We ran PET-OMAD-S (machine-learned potential) on LuAg₂ (#139) (remark: without LO-TO splitting) and found that its highest Γ-point phonon frequency is 137 cm-1.
We ran DFT-PBE on RuCoPdSi6 (I4mm) (+3.6% biaxial strain in the (110) plane) and found that its theoretical band gap is 0.00 eV.
When Pd₂RuNiGe₂ (#187) (at 2.5 GPa) is calculated with DFT-PBEsol, the average DOS within approximately ±0.2 eV of the Fermi level is 0.546 states/eV per atom.
We ran DFT (LDA) on Ti₂IrPtSi₄ (#6) (+3% biaxial strain in the (100) plane, other dimensions held) and found that its average DOS within approximately ±0.2 eV of the Fermi level is 0.487 states/eV per atom, its total energy per atom referenced to zero strain is 30.40 meV/atom and its mean in-plane stress (negative in compression) is 10.99 GPa.
When Zn₇S₆Se (#44) is calculated with DFT-r2SCAN, the electron effective mass m* is 0.18 m0.
When rhombohedral Sb (R-3m) (-1.5% biaxial strain in the (0001) plane) is calculated with DFT-PBE, the average volume per atom is 32.2 Å³ per atom. When unstrained Sb (R-3m) is measured, the volume is 29.96 Å³/atom (4 K, diffraction).
We ran SCAN on SnSi₅C₂Ge₄ (#8) (+1.6% uniaxial strain along [100]) and found that its average DOS within approximately ±0.4 eV of the Fermi level is 0.047 states/eV per atom, its total energy per atom referenced to zero strain is 2.101 meV/atom and its applied uniaxial stress (σ > 0 for tension) is 2.398 GPa.
We ran LAK on PbSiGe₂ (#25) (+4.5% uniaxial strain along [100]) and found that its total energy per atom referenced to zero strain is 14.85 meV/atom and its applied uniaxial stress (σ > 0 for tension) is 3.712 GPa.
We ran DFT-PBEsol on WMo (Cmmm) (+1% uniaxial strain along [001]) and found that its average DOS within approximately ±0.2 eV of the Fermi level is 0.527 states/eV per atom, its Fermi-surface average of vF is 8.028 10⁵ m/s and its applied uniaxial stress (σ > 0 for tension) is 3.297 GPa.
We ran r2SCANh on Sc₃AlN₄ (#12) (+4.5% shear strain between [100] and [010]) and found that its theoretical band gap is 1.32 eV.
We ran DFT-r2SCAN on Hf₂ZrSiO₈ (#119) (+1.5% biaxial strain in the (001) plane) and found that its reciprocal of the direction-averaged inverse hole effective mass is 3.366 m0, its total energy per atom referenced to zero strain is 5.730 meV/atom and its mean in-plane stress (negative in compression) is 5.384 GPa.
When WMoN₂ (#156) (+5.4% shear strain between [11-20] and [1-100]) is calculated with revTPSS, the average DOS within approximately ±0.2 eV of the Fermi level is 0.353 states/eV per atom.
When a nanosheet of MoSSe (+2% biaxial strain in its plane) is calculated with Stillinger-Weber (force field) (remark: without LO-TO splitting), the highest Γ-point phonon frequency is 489 cm-1.
We ran DFT-HSE06 on a nanosheet of BiAsSe₂Te and found that its theoretical direct band gap is 1.443 eV.
When TiMoS₄ (#187) (-0.5% uniaxial strain along [1-100]) is calculated with GFN1-xTB (tight binding) (remark: doubtful: it relaxed to a cell whose proportions differ from the given one's by over 8%), the average volume per atom is 17.6 Å³ per atom.
We ran DFT-PBEsol on CsLiTa2O6 (Fm-3m) and found that its ΔEf is -2.55 eV per atom.
We ran MACE-MPA-0 (machine-learned potential) on AuLiGa (F-43m) and found that its lowest q = 0 optical phonon frequency ν_opt (minus sign if imaginary) is 117.3 cm-1.
We ran DFT-PBEsol on PbSrTi₂O₆ (#99) (+1.5% uniaxial strain along [110]) and found that its total energy per atom referenced to zero strain is 2.019 meV/atom and its applied uniaxial stress (σ > 0 for tension) is 3.740 GPa.
When Cd3GaN (Pm-3m) is calculated with DFT-r2SCAN (remark: without LO-TO splitting), the highest Γ-point phonon frequency is 375 cm-1.
When Pb2MgSeTe2 (P-3m1) is calculated with PET-OMat-S (machine-learned potential), the average volume per atom is 30.6 Å³ per atom.
We ran DFT-PBEsol on Ag₅In₃Sb₄ (#25) (-0.8% biaxial strain in the (001) plane) and found that its average DOS within approximately ±0.4 eV of the Fermi level is 0.380 states/eV per atom, its total energy per atom referenced to zero strain is 0.862 meV/atom and its mean in-plane stress (negative in compression) is -0.632 GPa.
When Li₈SnO₆ (#185) is calculated with rigid-ion Morse (force field), the GH is 21.12 GPa, the E_VRH is 59.28 GPa, the C11 is 125.1 GPa, the C12 is 101.0 GPa, the C13 is 75.88 GPa and the C33 is 165.1 GPa.
We ran GFN1-xTB (tight binding) on CoNiSi₂ (#31) (+2% biaxial strain in the (100) plane) and found that its total energy per atom referenced to zero strain is 4.955 meV/atom and its mean in-plane stress (negative in compression) is 3.137 GPa.
When Cs₂Ge₂Cl₃Br₃ (#8) is calculated with HSE06@PBE, the theoretical band gap is 1.29 eV.